With r2SCAN meta-GGA, we obtain for livingstonite (HgSb4S8) a calculated Eg (direct) of 1.85 eV.
Calculations on δ-TaN with HSE06+D3 yield a mean atomic volume of 10.2 A^3/atom. In the lab, TaN (P6/mmm) shows a volume of 11.31 Å³/atom (diffraction).